DFT results

With GFN1-xTB (tight binding), we obtain for PtS2 (P-3m1) (-0.8% biaxial strain in the (0001) plane) (remark: without LO-TO splitting) a highest optical phonon frequency at Γ of 249 cm-1. As measured, PtS2 (P-3m1) has a highest zone-centre phonon of 343 cm⁻¹ (film, Raman).

With SevenNet-0 (machine-learned potential), we obtain for Pt3B (Pnma) (remark: without LO-TO splitting) a highest optical phonon frequency at Γ of 505 cm-1.

With GFN1-xTB (tight binding), we obtain for PbGe5C2 (P3m1) (remark: without LO-TO splitting) a highest optical phonon frequency at Γ of 709 cm-1.

With PBE, we obtain for delta-WN (-0.75% uniaxial strain along [11-20]) (remark: without LO-TO splitting) a highest optical phonon frequency at Γ of 461 cm-1.

With PBE, we obtain for Al2GaInN4 (P-4m2) (remark: without LO-TO splitting) a highest optical phonon frequency at Γ of 739 cm-1.

With MACE-MPA-0 (machine-learned potential), we obtain for CrMo2NbN4 (P-6m2) (remark: without LO-TO splitting) a highest optical phonon frequency at Γ of 583 cm-1.

Calculations on Sr2BaO3 (P-3m1) (-3% uniaxial strain along [0001]) with PBEsol (remark: without LO-TO splitting) yield a highest optical phonon frequency at Γ of 424 cm-1.

Calculations on NbAuP2 (R-3m) with PET-MAD-S 1.6 (machine-learned potential) (remark: doubtful: it relaxed to a cell whose proportions differ from the given one's by over 8%; without LO-TO splitting) yield a highest optical phonon frequency at Γ of 317 cm-1.